According to DFT-LDA, TiOS [P2$_{1}$3, no. 198] has an orientationally averaged effective hole mass (harmonic average) of 0.632 m0.
At the GW (G0W0@PBEsol) level, BN [Fmm2] (+1% biaxial strain in the (010) plane) shows a computed direct gap E$_{g}$,dir of 6.144 eV. When BN (hexagonal (layered), P63/mmc) is measured, the smallest direct gap is 6.42 eV (film, 300 K, photocurrent excitation spectroscopy).
According to GGA-PBEsol, ordered Mg$_{0.25}$Zn$_{0.75}$Te [I$\bar{4}$2m, no. 121] has a lattice constant a of 6.166 Å, a lattice parameter c of 12.31 Å, a density of 5.184 g/cm^3 and an average nearest-neighbour interatomic distance of 2.649 Å.
At the GGA-PBEsol level, AlBP$_{2}$ [R3m, no. 160] (+0.8% uniaxial strain along [0001]) shows a bulk modulus K of 106 GPa.
According to PET-OMAD-S (machine-learned potential), B1 yttrium monosulfide (+0.8% biaxial strain in the (001) plane) has an average volume per atom of 21 Å³ per atom. Experimentally, unstrained YS (Fm-3m) has a volume of 20.65 Å³/atom (diffraction).
According to GGA-PBE, Li$_{8}$Te$_{3}$O [Pm$\bar{3}$m, no. 221] has an orientationally averaged effective hole mass (harmonic average) of 0.639 m0 and a highest phonon frequency at q = 0 for the cell used in the calculation of 478.6 cm⁻¹.
According to GGA-PBE, Sr$_{3}$Ga$_{3}$SiGe$_{2}$H$_{3}$ [R3, no. 146] has an average volume per atom of 20 Å³ per atom.
According to GGA-PBE, rock-salt ZrC [Fm-3m] (+3.38% shear strain between [110] and [001]) has a density of states within about 0.2 eV of the Fermi energy of 0.154 states/eV per atom, a mean Fermi speed of 5.336 10⁵ m/s, an orientationally averaged unscreened plasma frequency of 3.209 eV, a mean ρ$_{0}$ × λ over crystal directions of 30.66 10⁻¹⁶ Ω m², a strain-induced change in total energy of 7.187 meV/atom and a shear stress component of 5.214 GPa.
According to GGA-PBE, CrB-type calcium monosilicide has an average volume per atom of 24 Å³ per atom. Measurements on CaSi (Cmcm) find a volume of 24.22 Å³/atom (diffraction).
At the GGA-PBEsol level, the yttrium lutetium nickel antimonide YLuNi$_{2}$Sb$_{2}$ [P$\bar{4}$m2, no. 115] shows a bulk modulus K of 105 GPa.
At the GGA-PBE level, rock-salt RbF [Fm-3m] shows a Hill-averaged shear modulus G$_{H}$ of 13.14 GPa, a Young's modulus (Voigt–Reuss–Hill average) of 33.46 GPa, a single-crystal elastic constant C11 of 48.63 GPa, a single-crystal elastic constant C12 of 12.59 GPa and a single-crystal elastic constant C44 of 10.61 GPa. When it is measured, the shear modulus is 12.7 GPa (single crystal, Voigt-Reuss-Hill average of single-crystal constants), the Young's modulus is 33.35 GPa (NaCl structure, polycrystal, 298 K, Voigt-Reuss-Hill average of single-crystal constants, from single-crystal elastic constants), the C11 is 55.3 GPa (295 K), the C12 is 14.49 GPa (NaCl type, single crystal, 300 K) and the C44 is 9.5 GPa (rock-salt).
According to EAM (force field), intermetallic Cu$_{2}$Al$_{3}$ [P$\bar{3}$m1, no. 164] (+2% biaxial strain in the (0001) plane, other dimensions held) has a strain-induced change in total energy of 18.63 meV/atom and a direction-averaged in-plane stress σ$_{ip}$ (positive for tension) of 10.24 GPa.
According to r2SCAN meta-GGA, NiIr3 [P4/mmm] has a single-crystal elastic constant C13 of 243.8 GPa, a single-crystal elastic constant C33 of 453.7 GPa, a single-crystal elastic constant C44 of 239.4 GPa, an orientationally averaged unscreened plasma frequency of 7.753 eV, a free-carrier plasma energy in the ab plane of 7.989 eV and an unscreened plasma frequency along c of 7.258 eV.
At the GFN1-xTB (tight binding) level, ordered Si$_{0.5}$Sn$_{0.5}$ [P$\bar{6}$m2, no. 187] (-2.4% biaxial strain in the (0001) plane) shows an average volume per atom of 27 Å³ per atom.
At the r²SCAN+D3(BJ) level, rock-salt BaS [Fm-3m] shows a m$_{e}$* of 0.43 m0.
At the GGA-PBEsol level, B1 lead telluride shows an average volume per atom of 33 Å³ per atom. As measured, it has a volume of 29.18 Å³/atom (diffraction).